DFT results

| Formula | Symmetry | Case | experiment | Method | Remark | Result |
|---|---|---|---|---|---|---|
| Lu4ScTl5 intermetallic | P4/mmm | - | - | PET-OMat-S (machine-learned potential) | doubtful: it relaxed to a cell whose proportions differ from the given one's by over 8% | E_form -0.26 eV/atom |
| magnesium cadmium mercury telluride (MgCdHgTe3) | C222_1 | - | - | SG4 | - | bulk modulus B 39 GPa |
| lutetium gallium chloride (LuGaCl6) | C2 | - | - | PET-MAD-S 1.6+D3(BJ) (machine-learned potential) | without LO-TO splitting | ω_max(Γ) 289 1/cm |
| platinum tin selenide (PtSnSe3) | P1 | P1 ordering | - | rev-vdW-DF2 | - | E_form -0.18 eV/atom |
| C2Cl4N3P | Cmcm | -3% uniaxial strain along [001] | - | r²SCAN+rVV10 | - | atomic volume 18.4 Å³ per atom |
| Zr4MoCN4 | Imm2 | - | - | DFT (PBEsol) | - | atomic volume 11.6 Å³ per atom |
| MoCo4Ga3 intermetallic | I4/mmm | - | - | PET-OMat-S (machine-learned potential) | - | E_form -0.17 eV/atom |
| Rb3Cs3Cd6AsP5 | P31m | - | - | SCAN0 | - | computed smallest direct gap 1.597 eV |
| titanium tungsten oxide (TiWO5) | Pmc2_1 | uniaxially strained by -0.75% along [100] | - | DFT (PBEsol) | doubtful | reciprocal of the direction-averaged inverse hole effective mass 1.790 m0 |
| WHf2SSe5 | Cm | - | - | HSE06+D3(BJ) | - | computed band gap E_g 0.00 eV |
| zirconium boride (ZrB12) | Fm-3m | - | density 3.63 g/cm³ (cubic, from X-rays), a = 7.408 Å (cubic) | DFT (PBEsol) | - | crystal density 3.674 g/cc; mean nearest-neighbour (NN) spacing 1.758 Å; unit-cell edge length a 7.364 Å; ⟨d_NN⟩ (Zr site, 24-fold coordination) 2.735 Å |
| B-Ta2O5 | C2/c | +1% biaxial strain in the (001) plane | unstrained Ta2O5 (Amm2): band gap 4.0 eV (powder, diffuse reflectance) | evGW0@r²SCAN | - | computed smallest direct gap 5.065 eV |